Calculated properties

Ta2Ti2CN3 (P3m1), on the lattice of Ta2W2CN3
functional: LDA
density of states within about 0.2 eV of the Fermi level: 0.772 states/eV per atom
spin polarisation near the Fermi level: 1.84 %
largest spin moment on one atom: 0.088 μB

Sb3As (R-3m, no. 166)
functional: r²SCAN
volume: 30 Å³ per atom

Lu2BiSbO6 (R3, no. 146), -1% biaxial strain in the (0001) plane
functional: r²SCAN
energy relative to the unstrained cell: 1.211 meV/atom
mean in-plane stress, positive in tension: -1.304 GPa

Ba2SrRuO6 (I4/m), -0.5% biaxial strain in the (001) plane
functional: PET-OMat-S (machine-learned potential)
remark: not the ground state; without LO-TO splitting
highest zone-center phonon frequency: 694 cm⁻¹

MoNiAu2 (P4mm)
functional: PET-OMat-S (machine-learned potential)
formation energy: 0.1 eV per atom

Y2CN2O2 (P63/mmc), +0.75% uniaxial strain along [0001]
functional: GGA-PBEsol
energy relative to the unstrained cell: 0.453 meV/atom
uniaxial stress, positive in tension: 1.419 GPa

PdAuZn (I4mm, no. 107), +2.25% biaxial strain in the (001) plane
functional: LDA
density of states within about 0.2 eV of the Fermi level: 0.337 states/eV per atom
mean Fermi velocity: 8.207 10⁵ m/s
energy relative to the unstrained cell: 3.039 meV/atom
mean in-plane stress, positive in tension: 1.683 GPa

Sr2AgO2I (R-3m, no. 166)
functional: GGA-PBEsol
bulk modulus: 50 GPa

Hg2Cd2Se3Te (Pm, no. 6), -0.75% biaxial strain in the (100) plane
functional: Stillinger-Weber (force field)
lowest optical phonon at the zone centre (negative if imaginary): 51.19 cm⁻¹

powellite (CaMoO4)
functional: r²SCAN
static dielectric constant: 11
lab value: static permittivity = 9.5 (ceramic, microwave frequency, sintered with Y2O3-Li2O aid)

Cd2Be2S3Se (Amm2), at 5 GPa
functional: MACE-MPA-0 (machine-learned potential)
volume: 19 Å³ per atom

TaH (Cccm, no. 66)
functional: WC
density of states within about 0.2 eV of the Fermi level: 0.243 states/eV per atom
mean Fermi velocity: 6.452 10⁵ m/s

La2Rh3Al (R-3m, no. 166)
functional: GGA-PBEsol
resistivity at 300 K: 27 μΩ cm

AgSn2 (Pnnm)
functional: r²SCAN
density: 7.467 g/cm³
mean distance to the nearest neighbour: 2.748 Å
lattice constant a: 4.698 Å
lattice constant b: 7.386 Å
lattice constant c: 4.426 Å
mean distance from the Ag site to its 6 nearest neighbours: 2.811 Å

HfSi5Mo2Ru4 (I4/mmm, no. 139)
functional: PET-OMAD-S (machine-learned potential)
bulk modulus: 238 GPa

Hg2GeSiAs4 (I-4, no. 82), -2% uniaxial strain along [001]
functional: HSE06
remark: doubtful: the run may have ended in a false, metastable or unconverged electronic or spin state
energy relative to the unstrained cell: 1.916 meV/atom
uniaxial stress, positive in tension: -1.074 GPa

MgAg2SiSe4 (I-42m, no. 121), -3% uniaxial strain along [001]
functional: r²SCAN
energy relative to the unstrained cell: 2.217 meV/atom
uniaxial stress, positive in tension: -0.914 GPa

Hf2ZrS4Se2 (Cm, no. 8)
functional: LDA
formation energy: -1.6 eV per atom

CrP2 (P-6m2, no. 187)
functional: WC
formation energy: -0.4 eV per atom

MgAu5 (P-62m, no. 189)
functional: r²SCAN
formation energy: -0.3 eV per atom

NiTa2S2O4 (Cm, no. 8)
functional: HSE06
theoretical band gap: 1.8 eV

ZnCN2 (I-4m2, no. 119)
functional: LDA
theoretical band gap: 2.9 eV
lab value: ZnCN2 (I-42d): band gap = 4.32 eV (indirect gap)

MgTi (P-6m2, no. 187)
functional: EAM (force field)
volume: 20 Å³ per atom

ordered InAs0.4Sb0.6 (Imm2, no. 44), -3% biaxial strain in the (001) plane
functional: GGA-PBEsol
lowest optical phonon at the zone centre (negative if imaginary): 29.73 cm⁻¹

Cd2Be3STe4 (R3m, no. 160)
functional: r²SCAN
hole mass (harmonic mean over directions): 0.426 m_e

Ga4Al2P5Sb (P3m1, no. 156), on the lattice of Ga4Al2As5Sb
functional: HSE06
theoretical band gap: 0.4 eV

GaCl (C2/m), +1.2% shear strain between [100] and [010]
functional: MACE-MPA-0+D3(BJ) (machine-learned potential)
remark: doubtful: it relaxed to a cell whose proportions differ from the given one's by over 8%; without LO-TO splitting
highest zone-center phonon frequency: 327 cm⁻¹

BaPt2As (I-42d, no. 122), at 1 GPa
functional: GGA-PBEsol
remark: doubtful
density of states within about 0.2 eV of the Fermi level: 0.320 states/eV per atom

KNaZn2Sb2 (P-3m1)
functional: r²SCAN
hole mass (harmonic mean over directions): 0.141 m_e

ZnSnPAs (R3m, no. 160)
functional: LDA
remark: without LO-TO splitting
highest zone-center phonon frequency: 325 cm⁻¹

NaInTe2 (P-4m2, no. 115)
functional: PET-MAD-S 1.6 (machine-learned potential)
elastic constant C44: 4.08 GPa
Poisson's ratio (Hill average): 0.389

MgSe2 (R-3m), +2.4% biaxial strain in the (0001) plane
functional: SCAN
energy relative to the unstrained cell: 7.945 meV/atom
mean in-plane stress, positive in tension: 2.166 GPa